Simulation summary

r²SCAN gives FeAu (P4/mmm) a formation energy from the elements of 0.11 eV/atom. r²SCAN gives Cs3HgF6 (No. 14) a formation energy from the elements of -2.33 eV/atom. r²SCAN predicts that Sc2AuAs (No. 63) has a formation energy from the elements of -1.16 eV/atom. r²SCAN gives AgNpO2(SeO3) (P-1) a formation energy from the elements of -1.83 eV/atom. r²SCAN+rVV10 predicts that PdAuTe4 (P2/m) has a formation energy from the elements of -0.21 eV/atom. r²SCAN predicts that Ag has a formation energy from the elements of 0.00 eV/atom. r²SCAN+rVV10 predicts that CsCuMgS2 (No. 67) has a formation energy from the elements of -1.22 eV/atom. r²SCAN gives Rh2AuAl (No. 123) a formation energy from the elements of -0.49 eV/atom. r²SCAN+rVV10 gives Rb2Te5 (No. 12) a formation energy from the elements of -0.64 eV/atom. r²SCAN predicts that SrPdZnSn2 (P4/nmm) has a formation energy from the elements of -0.59 eV/atom. r²SCAN predicts that La3Zn8Ga3 (No. 12) has a formation energy from the elements of -0.45 eV/atom. r²SCAN gives ZrAl2 (No. 194) a formation energy from the elements of -0.60 eV/atom. Measurements on ZrAl2 (C14 Laves, MgZn2 type (hP12), P63/mmc) find a formation enthalpy of -168.9 kJ/mol (298 K, solution calorimetry in liquid Al).